Computed values

Task: estimate the HSE06 result for NiMo (space group P2_1/m) (remark: without LO-TO splitting).
Answer: top optical phonon 279 cm-1

Task: estimate the PET-OMAD-S (machine-learned potential) result for Al4Ti (space group I4/mmm) (remark: without LO-TO splitting).
Answer: top optical phonon 291 cm-1

Q: What does MACE-MPA-0 (machine-learned potential) give for MoPd6Zn (space group P4/mmm) (remark: without LO-TO splitting)?
A: The top optical phonon is 211 cm-1.

Q: What does PBEsol give for Ta2NaKO6 (space group Fm-3m) (remark: without LO-TO splitting)?
A: The top optical phonon is 945 cm-1.

Measurements on Si0.5Ge0.5 (diamond-type random alloy, Fd-3m) find a highest zone-centre phonon of 490 cm⁻¹ (film, 300 K, Raman scattering).
Q: What does r2SCAN give for zinc-blende Si0.5Ge0.5 (space group F-43m) (remark: without LO-TO splitting)?
A: The top optical phonon is 416 cm-1.

Q: What does r2SCAN give for GaVZr (space group I4/mmm) (on the lattice of ZrVSn) (remark: without LO-TO splitting)?
A: The top optical phonon is 210 cm-1.

Task: estimate the PET-OMat-S (machine-learned potential) result for InBSb2 (space group P-4m2) (remark: without LO-TO splitting).
Answer: top optical phonon 483 cm-1

Q: What does PBEsol give for SnSr6S8 (space group Fm-3m) (remark: without LO-TO splitting)?
A: The top optical phonon is 258 cm-1.